tetragonal Mg$_{8}$Bi (No. 139) was studied in r2SCAN, where its unit-cell parameter a equals 9.757 Å, its unit cell dimension c equals 4.429 Å, its D$_{calc}$ equals 3.178 g/cc, its nearest-neighbor distance averaged over all atoms equals 3.145 Å and its smallest interatomic separation equals 3.114 Å. Within r2SCAN, a Si atom occupying a P lattice site (SiP) (site 4 of 4) in rhombohedral ordered In$_{0.75}$Ga$_{0.25}$P$_{0.5}$As$_{0.5}$ (No. 160) (substituted fraction x = 1/12) is found to have a unit-cell parameter a of 4.167 Å, a unit cell dimension c of 82.22 Å, a mean dopant-site bond length (CN = 4) of 2.551 Å and an atomic volume change ΔΩ/Ω$_{0}$ of 0.275 %. Within r2SCAN, a Mg atom occupying a Nb lattice site (MgNb) in CrB-type niobium monoboride (substituted fraction x = 1/14) is found to have a unit-cell parameter a of 3.308 Å, a unit cell dimension b of 8.759 Å, a unit cell dimension c of 3.154 Å, a mean dopant-site bond length (CN = 7) of 2.474 Å and an atomic volume change ΔΩ/Ω$_{0}$ of 0.053 %. Li2ThTl2S4 (C2/m) was studied in r2SCAN, where its unit-cell parameter a equals 15.02 Å, its unit cell dimension b equals 4.171 Å and its unit cell dimension c equals 7.510 Å. monoclinic Pb$_{4}$Cd$_{3}$SnSe$_{8}$ (No. 6) was studied in r2SCAN, where its unit-cell parameter a equals 8.463 Å, its unit cell dimension b equals 4.203 Å and its unit cell dimension c equals 12.18 Å. Pt substituting for Ru in TaRuRhNi (Pmmm) (1 in 8) was studied in r2SCAN, where its unit-cell parameter a equals 3.677 Å, its unit cell dimension b equals 3.836 Å, its unit cell dimension c equals 3.898 Å, its mean dopant-site bond length (CN = 12) equals 2.710 Å and its atomic volume change ΔΩ/Ω$_{0}$ equals 0.369 %. Within r2SCAN, an Al atom occupying a Sn lattice site (AlSn) (next to 1 Pt and 1 Sn) in triclinic Sr$_{3}$PtSn$_{3}$ (No. 2) (substituted fraction x = 1/12) is found to have a unit-cell parameter a of 4.813 Å, a unit cell dimension b of 6.395 Å, a unit cell dimension c of 15.06 Å, a mean dopant-site bond length (CN = 2) of 2.659 Å and an atomic volume change ΔΩ/Ω$_{0}$ of -0.304 %. A Ru atom occupying a vanadium lattice site (Ru$_{V}$) in cubic Y$_{2}$V$_{2}$O$_{7}$ (No. 227) (substituted fraction x = 1/8) was studied in r2SCAN, where its unit-cell parameter a equals 10.02 Å, its mean dopant-site bond length (CN = 6) equals 1.990 Å and its atomic volume change ΔΩ/Ω$_{0}$ equals 0.616 %. A Cr atom occupying a Cu lattice site (CrCu) in delafossite copper gallium oxide (Cr doping level: 25%) was studied in r2SCAN, where its unit-cell parameter a equals 2.968 Å, its unit cell dimension c equals 17.42 Å, its mean dopant-site bond length (CN = 2) equals 1.952 Å and its atomic volume change ΔΩ/Ω$_{0}$ equals 1.714 %. A Ge atom occupying a Ga lattice site (GeGa) in tetragonal Ga$_{2}$S$_{3}$ (gallium(III) sulfide) (No. 109) (substituted fraction x = 1/16) was studied in HSE06, where its unit-cell parameter a equals 6.830 Å, its unit cell dimension c equals 10.70 Å, its mean dopant-site bond length (CN = 4) equals 2.415 Å and its atomic volume change ΔΩ/Ω$_{0}$ equals 0.650 %. tetragonal CaSc$_{2}$In$_{3}$ (No. 123) was studied in r2SCAN, where its unit-cell parameter a equals 3.642 Å, its unit cell dimension c equals 10.94 Å, its D$_{calc}$ equals 5.431 g/cc, its nearest-neighbor distance averaged over all atoms equals 3.118 Å and its smallest interatomic separation equals 3.078 Å. Within r2SCAN, a W atom occupying a Mo lattice site (WMo) in hexagonal Nb$_{2}$Mo$_{2}$AlC$_{3}$ (No. 194) (W doping level: 25%) is found to have a unit-cell parameter a of 3.120 Å, a unit cell dimension c of 23.67 Å, a mean dopant-site bond length (CN = 3) of 2.086 Å and an atomic volume change ΔΩ/Ω$_{0}$ of -0.029 %. Within r2SCAN, Au substituting for Zn (site 1 of 3) in SrZn11 (I41/amd) (1 in 22) is found to have a unit-cell parameter a of 10.64 Å, a unit cell dimension c of 6.777 Å, a mean dopant-site bond length (CN = 12) of 2.855 Å and an atomic volume change ΔΩ/Ω$_{0}$ of 0.505 %. Within r2SCAN, tetragonal Mg$_{2}$GeO$_{4}$ (magnesium orthogermanate) (No. 141) is found to have a unit-cell parameter a of 5.829 Å and a unit cell dimension c of 8.240 Å. A Sb atom occupying a P lattice site (SbP) (next to 3 Al and 1 In) in triclinic ordered In$_{0.25}$Al$_{0.75}$P$_{0.5}$As$_{0.5}$ (No. 1) (substituted fraction x = 1/12) was studied in r2SCAN, where its unit-cell parameter a equals 4.032 Å, its unit cell dimension b equals 6.989 Å, its unit cell dimension c equals 6.998 Å, its mean dopant-site bond length (CN = 4) equals 2.649 Å and its atomic volume change ΔΩ/Ω$_{0}$ equals 1.452 %. Within r2SCAN, orthorhombic Be$_{2}$PN$_{3}$ (No. 36) is found to have a unit-cell parameter a of 8.428 Å, a unit cell dimension b of 4.873 Å and a unit cell dimension c of 4.564 Å. In experiments on Be2PN3 (Cmc21), a = 8.461, b = 4.878, c = 4.569 Å (powder X-ray diffraction, on the paper's own axes).